compound & space group & theory & remark & volume per atom [Å³ per atom] & lab value \\
\hline
PuRuB$_{4}$ & Cmmm & PET-OMat-S (machine-learned potential) & not the ground state & 10.2 & - \\
TiRh3In2 & P4/mmm & TM & - & 15.9 & - \\
BaSrS12 & C2 & DFT-HSE06 & - & 29.7 & - \\
ZrFeRhGa & F-43m & DFT-PBEsol & - & 14.3 & - \\
rubidium hexaiodopalladate & I4/m & DFT-HSE06 & - & 41.6 & Rb2PdI6 (Fm-3m): volume 38.87 Å³/atom (diffraction) \\
RbAgO$_{2}$ & Cmcm & MACE-MPA-0+D3(BJ) (machine-learned potential) & doubtful: it relaxed to a cell whose proportions differ from the given one's by over 8% & 20.3 & - \\
TaMo$_{7}$W & Imm2 & SevenNet-0 (machine-learned potential) & - & 16.2 & - \\
Ba3SrCu4O6 & P1 & DFT-PBEsol & - & 19.8 & - \\
Rb$_{2}$In$_{2}$SeS$_{3}$ & Pm & DFT-PBEsol & - & 25.7 & - \\
ZnNbF$_{6}$ & Immm & PET-MAD-S 1.6 (machine-learned potential) & - & 15.9 & - \\
CsKAg2F6 & I422 & SevenNet-l3i5 (machine-learned potential) & doubtful & 17.6 & - \\
ordered Pt$_{5}$In$_{2.5}$Ga$_{0.5}$ & P2/m & GAM & - & 17.2 & - \\
Y$_{2}$ZnSnN$_{4}$ & Pm & PET-OMat-S+D3(BJ) (machine-learned potential) & - & 15.6 & - \\
Cs$_{2}$HfBrCl$_{4}$I & I4mm & PET-OMat-S+D3(BJ) (machine-learned potential) & - & 34.5 & - \\
potassium permanganate & Pnma & DFT-PBEsol & - & 15.8 & volume 16.20 Å³/atom (diffraction) \\
Ga$_{3}$NPSb & Imm2 & DFT-r2SCAN & - & 19.3 & - \\